Calculated properties

beta-Cu2HgI4 (I-42m) by r²SCAN+rVV10 shifted to the HSE06 gap -> refractive index for 589 nm light polarised normal to the c axis 2.75, refractive index n in the crystallographic c direction at λ = 589 nm 2.74; vs lab value: Cu2HgI4 (I-42m): refractive index = 2.168 (film, at 1064 nm)
TaCu2NaSe4 (P-42m, tetragonal) by r²SCAN+rVV10 -> electric field gradient (EFG) Vzz at selenium nuclei 9.03 ×10²¹ V/m², electric field gradient asymmetry η at the selenium nucleus 0.56